Calculated properties

Compound & Space group & System & experiment & Theory & Result \\
\hline
BaMn$_{3}$O$_{7}$ & Pmmn & - & - & PBE+U & net magnetic moment 0.00 μB per atom \\
MgAl$_{2}$O$_{4}$ spinel & - & external pressure of 1.5 GPa & MgAl2O4 (Fd-3m) at ambient pressure: density = 3.58 g/cm³ (293 K); MgAl2O4 (face-centred cubic, Fd-3m) at ambient pressure: a = 8.083 Å & GGA-PBEsol & lattice constant a 8.085 Å; density 3.576 g/cm³; mean distance to the nearest neighbour 1.922 Å; mean distance from the Al site to its 6 nearest neighbours 1.919 Å \\
ScAlN2 & P3m1 & - & - & GGA-PBE & lowest optical phonon at the zone centre (negative if imaginary) 203.0 cm⁻¹; mean electronic relative permittivity 5.858; long-wavelength refractive index (mean over directions) 2.420; birefringence (extraordinary less ordinary index) -0.008 \\
ZrTi$_{2}$VS$_{8}$ & P2/m & - & - & GGA-PBEsol & formation energy -1.19 eV per atom \\
Al$_{2}$Se$_{3}$ & R3 & - & Al2Se3 (Cc): volume = 24.63 Å³/atom (diffraction) & SevenNet-0 (machine-learned potential) & volume 25.5 Å³ per atom \\
Sc$_{2}$InAlO$_{6}$ & Cm & - & - & GGA-PBE & mean electron effective mass 0.40 electron masses \\
Li$_{2}$SnTeO$_{6}$ & R3 & - & - & r2SCAN meta-GGA & mean electron effective mass 0.47 electron masses \\
BaGa2SnO6 & R32 & - & - & GGA-PBEsol & formation energy -1.89 eV per atom \\